DFT results

[DFT (PBEsol)] Ni6In2N in Fm-3m: volume = 12 Å³/atom
[PET-MAD-S 1.6 (machine-learned potential)] monoclinic Cu3K2RbCl6 in C2/m: volume = 37 Å³/atom
[r2SCAN meta-GGA] orthorhombic Ga3Ni6NbHf2 in Immm: volume = 13 Å³/atom
[SevenNet-l3i5+D3(BJ) (machine-learned potential)] tetragonal CaBaSbF in P4/nmm (remark: doubtful: it relaxed to a cell whose proportions differ from the given one's by over 8%): volume = 30 Å³/atom
[DFT (PBEsol)] trigonal Nb2TiBaO8 in P-3m1: volume = 17 Å³/atom
[HSE06 hybrid DFT] PdSn in Pnma: volume = 19 Å³/atom; vs observed: volume = 18.74 Å³/atom (diffraction)
[r2SCAN meta-GGA] tetragonal RhTiHf2 in P4/mmm: volume = 18 Å³/atom
[DFT (PBEsol)] triclinic ordered CuIn0.5Ga0.5TeSe in P1: volume = 25 Å³/atom
[r2SCAN meta-GGA] hcp Ni in P6_3/mmc: volume = 11 Å³/atom; vs observed: Ni (Fm-3m): volume = 10.94 Å³/atom (293 K, diffraction)
[PET-MAD-S 1.6 (machine-learned potential)] tetragonal Lu2Ba3O7 in I4/mmm, at p = 6 GPa: volume = 16 Å³/atom
[PBEsol+D3(BJ)] hexagonal In5Ag in P-62m: volume = 23 Å³/atom
[r2SCAN meta-GGA] hexagonal Al3NiIr2Ti3 in P-62m: volume = 15 Å³/atom
[MACE-MPA-0 (machine-learned potential)] tetragonal Ga2Cu2Zr in I4/mmm: volume = 16 Å³/atom
[rev-vdW-DF2] orthorhombic ScYLa2 in Pmmm: volume = 31 Å³/atom
[r2SCAN+D3(BJ)] tetragonal HgBaF4 in P4/mmm: volume = 17 Å³/atom
[HSE12] tetragonal BiRbFr2H5F in I4mm: volume = 25 Å³/atom